First-principles data

Q: What does r2SCAN+rVV10 give for BaSrAl8Te14 (space group Pm)?
A: The E_form is -0.8 eV per atom.

Task: estimate the r2SCAN result for Ti3Co4Ge3 (space group Imm2, orthorhombic) (nonmagnetic calculation).
Answer: E_form -0.5 eV per atom

As measured, Ag2Cu2O3 (I41/amd) has an optical gap of 2.2 eV (direct, RF sputtered film).
Q: What does r2SCAN+rVV10 give for Ag2Cu2O3 (space group I41/amd)?
A: The calculated direct band gap is 0.88 eV.

Q: What does r2SCANh give for NaLi3TiO4 (space group I222, orthorhombic)?
A: The E_form is -2.4 eV per atom.

Q: What does r2SCAN give for MnRhN (space group P4/mmm)?
A: The net magnetic moment μ is 0.0 μ_B/atom.

Q: What does the learned potential PET-OMATPES, at its own relaxed structure and not DFT's give for KCo4Ga8 (space group P4/mmm, tetragonal)?
A: The MLIP-optimized volume is 20.69 A^3/atom, the energy of formation from structural optimisation using only a machine-learning force field is 0.022 eV per atom and the ML-predicted energy above hull at the ML-relaxed geometry is 249 meV/atom.

Task: estimate the HSE06 result for double perovskite strontium zinc tungstate (space group P21/c, monoclinic).
Answer: calculated direct band gap 4.77 eV

Q: What does r2SCAN+rVV10 give for SnICl (space group Pnma, orthorhombic)?
A: The mass per unit volume is 4.93 g cm⁻³, the E_hull (compound itself excluded from the hull) is -18 meV/atom and the E_coh per atom is 2.97 eV per atom.

Experiment gives Co2P (Pnma) a volume of 10.92 Å³/atom (diffraction).
Task: estimate the r2SCAN+rVV10 result for Co2P (space group P4/nmm).
Answer: cell volume per atom 11 A^3/atom

Q: What does r2SCAN+rVV10 give for Mn3(NH3)Se3 (space group P21/m, monoclinic)?
A: The cell volume per atom is 18 A^3/atom.

Task: estimate the PBE result for HfGeTe (space group P4/nmm, tetragonal).
Answer: E_form -0.7 eV per atom

Q: What does PBE give for LaCeOs4B4 (space group F222, orthorhombic)?
A: The mass per unit volume is 11.79 g cm⁻³, the E_hull (compound itself excluded from the hull) is 0 meV/atom, the E_coh per atom is 7.18 eV per atom and the DOS at the Fermi level is 0.43 per eV per atom.

Q: What does r2SCAN give for Ta2Ni9Zn (space group P-3m1)?
A: The E_form is -0.3 eV per atom.

Q: What does PBE0 give for Bi6MgZr6F44 (space group F-43m, cubic)?
A: The calculated direct band gap is 7.73 eV, the bandgap calculated with spin–orbit coupling (SOC) is 6.67 eV, the mass per unit volume is 4.12 g cm⁻³ and the E_hull (compound itself excluded from the hull) is 30 meV/atom.

Q: What does r2SCAN+rVV10 give for BaCuTeF (space group P4/nmm, tetragonal)?
A: The cell volume per atom is 23 A^3/atom.

Q: What does HSE06 give for Pt3BrCl5 (space group P21, monoclinic)?
A: The calculated direct band gap is 2.46 eV.

Task: estimate the HSE06 result for AgTaCl6 (space group R-3, rhombohedral).
Answer: calculated band gap 3.2 eV

Q: What does PBE give for ordered LiHg0.5Cd0.5OBr0.5Cl0.5 (space group Pmma, orthorhombic)?
A: The mass per unit volume is 5.14 g cm⁻³ and the E_coh per atom is 2.83 eV per atom.

Task: estimate the an optimally tuned hybrid with spin-orbit coupling result for Cs2PdAs2 (space group Cmcm).
Answer: calculated band gap 1.6 eV

Task: estimate the r2SCAN result for double perovskite LiPr2IrO6.
Answer: mass per unit volume 7.87 g cm⁻³ and E_hull (compound itself excluded from the hull) -34 meV/atom

Q: What does r2SCAN give for SrBe2Ge2O7 (space group Pmn21)?
A: The cell volume per atom is 11 A^3/atom.

Q: What does r2SCAN+U give for Sr5Mn2O9 (space group Cm)?
A: The mass per unit volume is 5.14 g cm⁻³.

Q: What does r2SCAN give for CaZn2 (space group Imma, orthorhombic)?
A: The net magnetic moment μ is 0.0 μ_B/atom.

Q: What does r2SCAN give for SrGa2N2 (space group R-3m, rhombohedral)?
A: The mass per unit volume is 5.89 g cm⁻³, the E_hull (compound itself excluded from the hull) is 130 meV/atom and the E_coh per atom is 3.99 eV per atom.

Task: estimate the r2SCAN+U result for Tl2ZnNiF6 (space group P4/mmm, tetragonal).
Answer: net magnetic moment μ 0.0 μ_B/atom

Q: What does r2SCAN give for NaLaCo4P4 (space group P4/mmm, tetragonal)?
A: The cell volume per atom is 15 A^3/atom.

Q: What does PBE give for LuZrNS (space group R3m, rhombohedral)?
A: The cell volume per atom is 16 A^3/atom.

Task: estimate the PBE result for K2ScIO6 (space group Fm-3m, cubic).
Answer: net magnetic moment μ 0.0 μ_B/atom

Task: estimate the r2SCAN result for Cs2Na2IrO4 (space group C2/m, monoclinic).
Answer: E_form -1.4 eV per atom

In the lab, TlBe2F5 (P2/c) shows a volume of 14.79 Å³/atom (diffraction).
Task: estimate the r2SCAN+rVV10 result for TlBe2F5 (space group R3, rhombohedral).
Answer: cell volume per atom 14 A^3/atom

Experiment gives MgAl2S4 (Pnma) a band gap of 4.14 eV (single crystal, 300 K, optical energy gap).
Q: What does r2SCAN+rVV10 give for MgAl2S4 (space group R3m)?
A: The calculated band gap is 0.7 eV.

Task: estimate the r2SCAN result for Li2ThRe2O7 (space group I4/mmm, tetragonal).
Answer: mass per unit volume 8.53 g cm⁻³, E_hull (compound itself excluded from the hull) 259 meV/atom and E_coh per atom 5.85 eV per atom